[DFT (PBE)] MgCd3Zn4O8 (P3m1), +1% uniaxial strain along [0001]: mean transverse normal strain = -0.363 %
[HSE06 hybrid DFT] molybdenum triselenide (#11) (remark: doubtful: the step to a band edge, which was taken from another method's bands, may not hold here): computed Eg (direct) = 0.628 eV
[DFT (PBE)] Cd3SnTe4 (#74): DOS near EF (about ±0.4 eV) = 0.250 states/eV per atom
[DFT (PBE)] orthorhombic barium indium oxide, uniaxial strain ∥ [001]: +1%: longest Ba bond length in the first coordination shell = 2.905 Å, mean transverse normal strain = -0.273 %
[LAK] Ta2VN3 (#174), -2.25% biaxial strain in (0001), no Poisson relaxation: computed electronic band gap = 0.00 eV
[DFT (PBEsol)] Sr2TiCoO6 (P4/mmm) (remark: doubtful: the k-mesh, or the interpolation on it, may be too coarse): maximum local spin moment = 1.187 Bohr magnetons
[PBE0@PBE] InAl3O6 (#146): computed electronic band gap = 5.91 eV
[rev-vdW-DF2] CuVP2S6 (#5): DOS near EF (about ±0.2 eV) = 0.495 states/eV per atom, near-EF spin polarization = 98.46 %, maximum local spin moment = 1.878 Bohr magnetons
[LDA (VWN)] Au2In2Bi (#156): DOS near EF (about ±0.2 eV) = 0.420 states/eV per atom
[DFT-LDA] NiSiAs (F-43m): DOS near EF (about ±0.2 eV) = 0.574 states/eV per atom, Fermi velocity averaged over the Fermi surface = 5.894 10⁵ m/s
[r2SCAN meta-GGA] GaVGe2 (#160): DOS near EF (about ±0.2 eV) = 0.639 states/eV per atom, Fermi velocity averaged over the Fermi surface = 4.711 10⁵ m/s
[TPSS] rubidium niobate (#99): V/N = 17.1 Å^3/atom [experimental value: RbNbO3 (P-1): volume = 17.27 Å³/atom (diffraction)]
[DFT (PBE)] Fe3P2O10 (#12), uniaxial strain ∥ [100]: +2%: computed electronic band gap = 0.00 eV
[DFT (PBE)] scandium(III) nitride (#194): V/N = 13.5 Å^3/atom [experimental value: ScN (Fm-3m): volume = 11.39 Å³/atom (diffraction)]
[optB88-vdW] LuYAl2O6 (P-3m1), on the lattice of LaYAl2O6: computed Eg (direct) = 3.359 eV
[mBJ] ZnSnGe2O7 (#5): average electron effective mass = 0.37 m_0
[DFT (PBEsol)] CuMnO2 (#2), +4.5% biaxial strain in (001), no Poisson relaxation: net spin moment = 0.00 Bohr magnetons per atom
[PBE+D3(BJ)] GePb3 (P-4m2), at 2 GPa: DOS near EF (about ±0.2 eV) = 0.266 states/eV per atom
[GFN1-xTB (tight binding)] corundum-type dititanium trioxide, uniaxial strain ∥ [0001]: +1.5%: V/N = 9.5 Å^3/atom [experimental value: unstrained Ti2O3 (R-3c): volume = 10.44 Å³/atom (diffraction)]
[PET-OMAD-S (machine-learned potential)] CoAgCu2Al6 (#156), [1-100]–[11-20] shear strain: +4.5%: E_strain = 5.321 meV atom⁻¹, τ = 2.528 GPa
[DFT-LDA] Bi3Sb3SeS2Te6, sheet, -0.8% biaxial strain in its plane: computed electronic band gap = 0.85 eV
[DFT (PBEsol)] Ru4HfTaSi4 (#123): formation energy = -0.56 eV atom⁻¹
[DFT (PBE)] HfSn3O8 (#3): frequency of the lowest Γ-point optical mode (negative values denote imaginary frequencies) = 119.1 1/cm, mean electronic dielectric constant ε∞ = 4.685, direction-averaged n(0) = 2.164
[DFT (PBE)] Hf3ZrC3As (#47): DOS near EF (about ±0.2 eV) = 0.231 states/eV per atom